Simulation summary

We ran r²SCAN+rVV10 on Bi2SbTe6Y [P21/m] and found that its average volume per atom is 34.7 Å3/atom.
We ran r²SCAN+rVV10 on AlP2Sc [P3m1] and found that its average volume per atom is 20.1 Å3/atom.
We ran r²SCAN+U on CuCoB2O5 [P-1] and found that its average volume per atom is 9.8 Å3/atom.
We ran r²SCAN+rVV10 on Ag3GaO5Sn [C2/m] and found that its average volume per atom is 13.3 Å3/atom.
When In3S4Sb [Pnma] is calculated with r²SCAN+rVV10, the average volume per atom is 25.5 Å3/atom.
When Cu3P2Ti [P21/m] is calculated with r²SCAN+rVV10, the average volume per atom is 13.2 Å3/atom.
We ran r2SCAN on AuInO4Zn2 [P63/mmc] and found that its average volume per atom is 13.2 Å3/atom.
We ran r2SCAN on Co2GaMn3 [Cmmm] and found that its average volume per atom is 12.5 Å3/atom.
When AlTiY2 [Fm-3m] is calculated with r2SCAN, the average volume per atom is 24.8 Å3/atom.
We ran r²SCAN+U+rVV10 on Fe3O3(OH)3·H2O [P21] and found that its average volume per atom is 7.8 Å3/atom.
When Sr3PtN2S2 [Pm] is calculated with r2SCAN, the average volume per atom is 24.2 Å3/atom.
When As2CaSe4 [P21/c] is calculated with r2SCAN, the average volume per atom is 27.9 Å3/atom.
We ran r²SCANh on CuGaO5V [Pnma] and found that its average volume per atom is 11.8 Å3/atom.
When CrRu3Si4 [P21] is calculated with r2SCAN, the average volume per atom is 12.9 Å3/atom.
When Ag2SbZn [P-1] is calculated with r²SCAN+rVV10, the average volume per atom is 19.4 Å3/atom.
We ran r²SCAN+rVV10 on BaCl2 [P63/mmc] and found that its average volume per atom is 27.3 Å3/atom. Experiment gives BaCl2 (Fm-3m) a volume of 32.95 Å³/atom (diffraction).
When MoNb2O6 [P63/mcm] is calculated with r2SCAN, the average volume per atom is 11.5 Å3/atom.
We ran r²SCAN+U on BaCoInO4 [I4/mcm] and found that its average volume per atom is 17.6 Å3/atom.
When LiTaO3 [Pnma] is calculated with r2SCAN, the average volume per atom is 10.1 Å3/atom. When LiTaO3 (R3c) is measured, the volume is 10.57 Å³/atom (293 K, diffraction).
We ran r²SCAN+rVV10 on Ir2Pd2S5 [P1] and found that its average volume per atom is 16.5 Å3/atom.
When NiSe6SnY2 [C2] is calculated with r²SCAN+rVV10, the average volume per atom is 25.7 Å3/atom.
When CoInF7 [Cm] is calculated with r²SCAN+U+rVV10, the average volume per atom is 13.3 Å3/atom.
When Ca4O3 [P-3m1] is calculated with r2SCAN, the average volume per atom is 16.9 Å3/atom.
We ran r²SCAN+rVV10 on Ru2SiO7 [P21] and found that its average volume per atom is 12.0 Å3/atom.